Calculated properties

* Sr2CN2H2 in P-3m1: hybrid DFT (HSE06) volume 17.0 Å³ per atom
* L10 FeNi in P4/mmm: MACE-MPA-0 (machine-learned potential) energy relative to the CsCl type structure -112.9 meV/atom
* Hf7AlN2 in Fm-3m: DFT (r2SCAN) volume 17.6 Å³ per atom
* HfPtO4 (hafnium platinum oxide) in I4_1md: DFT-LDA (remark: doubtful: it includes the strain energy of another functional's geometry) formation energy -2.29 eV per atom
* V2Ru4ZnSi (vanadium ruthenium zinc silicide) in P4/nmm, +3% biaxial strain parallel to (100): DFT (r2SCAN) lattice constant c 12.28 Å, density 9.209 g/cm³, mean distance to the nearest neighbour 2.510 Å, shortest distance from Zn to its first shell of neighbours 2.594 Å, longest distance from Zn to its first shell of neighbours 3.043 Å, strain normal to the (100) plane -2.427 %
* La2Pt3ZnSn4 intermetallic in P-4m2, -1.5% biaxial strain parallel to (001): SevenNet-l3i5 (machine-learned potential) energy relative to the unstrained cell 1.744 meV/atom, mean in-plane stress, positive in tension -0.811 GPa
* Cu4Al3 intermetallic in R3: EAM (force field) shear modulus (Hill average) 52.03 GPa, Young's modulus (Hill average) 139.9 GPa, Poisson's ratio (Hill average) 0.344, longitudinal speed of sound in a polycrystal 5.947 km/s, transverse speed of sound in a polycrystal 2.899 km/s, elastic Debye temperature 414.1 K
* RbKTe5 (rubidium potassium telluride) in Cm: DFT (r2SCAN) formation energy -0.64 eV per atom
* K2RuH6 (potassium ruthenium hydride) in P-3m1: DFT (PBEsol) volume 11.6 Å³ per atom
* C8H8N18O8 in P-1, +2% biaxial strain in the (001) plane: PBE0 computed smallest direct gap 3.704 eV
* WC-type molybdenum monocarbide: DFT (r2SCAN) bulk modulus 364 GPa
* LaFePdSb2 (lanthanum iron palladium antimonide) in P4/nmm: SevenNet-0 (machine-learned potential) lowest optical phonon at the zone centre (negative if imaginary) 18.54 cm⁻¹
* Rb2ZrClBr5 in I4mm: vdW-DF volume 36.5 Å³ per atom
* CrPd2 intermetallic in P2_1/m, -1.2% biaxial strain parallel to (001): DFT (PBEsol) net magnetic moment 0.00 μB per atom
* Mg2MnSe3 (magnesium manganese selenide) in Imm2, at 1 GPa: DFT (PBEsol) net magnetic moment 0.83 μB per atom
* ilmenite nickel(II) titanate: PBEsol+SOC largest spin moment on one atom 1.512 μB, largest orbital moment on one atom, in size 0.149 μB [lab value: ordered moment 2.3 μB (for Ni, neutron diffraction)]
* Sr8RuRhO12 in R-3: DFT (PBEsol) net magnetic moment 0.14 μB per atom
* Mn2AgAl3 intermetallic in P4/mmm: PET-OMat-S (machine-learned potential) bulk modulus 119 GPa
* VRh intermetallic in P4/mmm, at 12 GPa: rMS-RPBEl density of states within about 0.2 eV of the Fermi level 0.998 states/eV per atom, mean Fermi velocity 4.677 10⁵ m/s
* Ba3SrTa2O9 in P-3m1: DFT (r2SCAN) volume 15.6 Å³ per atom [lab value: Ba3SrTa2O9 (P63/mmc): volume 16.34 Å³/atom (diffraction)]
* CsAgC2 in P42/mmc: PET-OMAD-S (machine-learned potential) volume 29.4 Å³ per atom
* BeSn2ZnTe4 (beryllium tin zinc telluride) in C2/m: MS0 (remark: doubtful: it includes the strain energy of another functional's geometry) formation energy -0.10 eV per atom
* Ba4Ta2O9 in P63/m, +1.2% uniaxial strain along [1-100]: DFT (r2SCAN) energy relative to the unstrained cell 0.682 meV/atom, uniaxial stress, positive in tension 1.126 GPa
* GaB2NSb2 in P3m1: hybrid DFT (HSE06) formation energy 0.18 eV per atom
* C26H28N4O2 in P2_1/c, at 0.5 GPa: rVV10 lowest optical phonon at the zone centre (negative if imaginary) 24.37 cm⁻¹
* Ba2SO in Cc: DFT (PBEsol) (remark: doubtful: two programs disagree under PBEsol) energy relative to the Pnnm order -9.771 meV/atom
* PdCo2Pt5Ni2 intermetallic in P2/m, ε_[100] = +1%, uniaxial: hybrid DFT (HSE06) density of states within about 0.2 eV of the Fermi level 0.288 states/eV per atom, spin polarisation near the Fermi level -7.03 %, largest spin moment on one atom 2.475 μB, energy relative to the unstrained cell 0.947 meV/atom, uniaxial stress, positive in tension 2.133 GPa
* β-zinc pyrovanadate, -4.5% biaxial strain parallel to (001): DFT (PBEsol) (remark: doubtful: it relaxed to a cell whose proportions differ from the given one's by over 8%) volume 11.5 Å³ per atom [lab value: unstrained Zn2V2O7 (C2/m): volume 12.71 Å³/atom (diffraction)]
* Pb4CdS2Se3 in R3m, at 2 GPa: DFT (PBEsol) lattice constant a 4.150 Å, lattice constant c 50.67 Å, density 8.186 g/cm³, mean distance to the nearest neighbour 2.898 Å, shortest distance from Pb to its first shell of neighbours 2.911 Å, longest distance from Pb to its first shell of neighbours 3.009 Å
* C6H9N3S2 in P2_1, +3% biaxial strain parallel to (001): rVV10 computed band gap 1.82 eV
* TaPt6Ga intermetallic in P4/mmm: hybrid DFT (HSE06) volume 15.2 Å³ per atom
* In3TiSn2O6 (indium titanium tin oxide) in C2/c: BEEF-vdW computed band gap 0.00 eV